mercury cadmium sulfide (Hg2CdS3) (No. 9) was studied in r2SCAN+rVV10, where its E_form equals -0.4 eV per atom.

The (10-10) face of iron aluminum germanide (Fe3Al2Ge) (No. 164) was studied in DFT (r2SCAN), where its surface energy per unit area equals 1.7 J/m2.

Within r2SCAN+DMFT at 600 K with a fixed double counting, Fe5SiB2 (No. 140) (double counting: fixed, bands: r2scan, kelvin: 600) is found to have a magnetic-ion share of the DMFT DOS at the gap edge where that share is smaller (0 if gapless or if a wide band sets the gap) of 0.00 % and a mean long-time local moment on iron in dynamical mean-field theory of 0.76 μB.

tetragonal BaO2 (I4/mmm) was studied in DFT (r2SCAN), where its calculated density equals 5.55 g cm⁻³. Experiment gives it a density of 5.43 g/cm³ (tetragonal).

Within DFT (r2SCAN), thallium uranium oxide (TlUO3) (No. 221) is found to have a shear modulus of 64 GPa and an elastic modulus (E) of 169 GPa.

SrZn(CO3)2 (No. 148) was studied in DFT (r2SCAN), where its magnetic moment per atom equals 0.0 μ_B/atom.

copper titanium tungsten sulfide (Cu6TiWS8) (No. 216) was studied in r2SCAN+rVV10, where its E_form equals -0.7 eV per atom.

β-Ga2O3 (C2/m) was studied in hybrid DFT (HSE06), where its volume equals 11 A^3/atom. When it is measured, the volume is 10.44 Å³/atom (273 K, diffraction).

The (20-21) face of D019 Ti3In (No. 194) was studied in DFT (r2SCAN), where its surface energy per unit area equals 1.8 J/m2.

anti-Ruddlesden-Popper Sr4P2O (I4/mmm) was studied in QSGW, where its calculated band gap Eg equals 2.9 eV.

Within DFT (r2SCAN), nickel gallium arsenide (Ni2GaAs) (No. 14) is found to have a shear modulus of 62 GPa and an elastic modulus (E) of 162 GPa.

C15 ScAl2 was studied in DFT (r2SCAN), where its magnetic moment per atom equals 0.0 μ_B/atom.

Within PBEsol+DMFT at 600 K with a fixed double counting, manganese nickel arsenide (MnNiAs) (No. 62) is found to have a magnetic-ion share of the DMFT DOS at the gap edge where that share is smaller (0 if gapless or if a wide band sets the gap) of 0.00 % and a mean long-time local moment on manganese in dynamical mean-field theory of 3.45 μB.

magnesium chromium sulfide (MgCr2S4) (No. 227) was studied in r2SCAN+rVV10, where its site magnetic moment (max.) equals 2.79 μB, its saturation magnetization equals 0.54 T and its FM stabilisation energy against the most favourable competing order equals 8 meV per magnetic atom.

Within G0W0 from HSE06, YSb3Te6 (No. 11) is found to have a lowest direct QP gap from one-shot GW starting from HSE06 of 0.93 eV and a minimum direct gap minus fundamental gap (G0W0 on HSE06) of 0.05 eV.

Within r2SCAN+U, K2Cu3Ge5O14 (No. 2) is found to have a site magnetic moment (max.) of 0.71 μB, a saturation magnetization of 0.00 T and a FM stabilisation energy against the most favourable competing order of -2 meV per magnetic atom.